Formula & Symmetry & Case & Functional & Remark & Result & lab value \\
\hline
Ca3GeO & Imma & +2% uniaxial strain along [100] & r2SCAN+D3(BJ)-ATM & - & computed bandgap energy 0.30 eV & unstrained Ca3GeO (Imma): band gap 0.8 eV (powder, diffuse reflectance) \\
Ba3Ag3AlCd2Ge6 & F222 & - & r2SCAN meta-GGA & - & DOS near E$_F$ (about ±0.4 eV) 0.252 states/eV per atom & - \\
NiCuAl & Imma & - & DFT (PBEsol) & - & average volume per atom 12.2 Å³/atom & - \\
CuAg$_3$Au$_3$In$_5$ & P3m1 & - & N12 & - & formation energy per atom 0.03 eV per atom & - \\
K$_2$ZrTiO$_6$ & Cm & -0.8% uniaxial strain along [100] & DFT (PBEsol) & doubtful & hole conductivity effective mass (directional harmonic mean) 4.167 m_0 & - \\
Ru$_2$NiSn & P4/mmm & - & HSE06 hybrid DFT & - & average volume per atom 14.1 Å³/atom & - \\
YIn4 & P21/m & - & DFT (PBEsol) & without LO-TO splitting & ω$_{max}$(Γ) 161 cm-1 & - \\
V5In & Cmmm & - & DFT (PBEsol) & - & DOS near E$_F$ (about ±0.2 eV) 0.805 states/eV per atom; Voigt–Reuss–Hill shear modulus 74.93 GPa; E$_{Hill}$ 196.4 GPa; isotropic Poisson ratio (VRH) 0.311; longitudinal sound velocity v$_l$ (polycrystalline) 6.145 km/s; shear sound speed (polycrystalline) 3.220 km/s & - \\
Sr2ZrIrO6 & C2/m & - & r2SCAN meta-GGA & - & average volume per atom 13.1 Å³/atom & - \\
La$_2$MgN$_3$ & Immm & - & r2SCAN meta-GGA & - & formation energy per atom -1.02 eV per atom & - \\
C12H4I4Te2S4 & P-1 & - & vdW-DF2 & - & computed direct band gap 0.408 eV & - \\
SeS & P1 & at 6 GPa & MGGAC & doubtful & hole conductivity effective mass (directional harmonic mean) 0.346 m_0 & - \\
Ba$_2$BiTaO$_6$ & C2/m & - & HSE06 hybrid DFT & - & minimum distance from Ba to its nearest neighbors 2.686 Å; longest Ba bond length in the first coordination shell 2.818 Å & - \\
Zr$_2$Si$_2$CGe$_3$ & Cmm2 & - & DFT-LDA & - & DOS near E$_F$ (about ±0.2 eV) 0.446 states/eV per atom & - \\
AlGa$_4$Sb$_3$As$_2$ & R3m & - & DFT (PBEsol) & - & formation energy per atom -0.17 eV per atom & - \\
chalcopyrite cadmium silicon arsenide & I$\bar{4}$2d & +2% uniaxial strain along [001] & DFT (PBEsol) & - & hole conductivity effective mass (directional harmonic mean) 0.106 m_0; strain-induced change in total energy 1.454 meV per atom; longitudinal stress in uniaxial tension (+) or compression (−) 1.036 GPa & - \\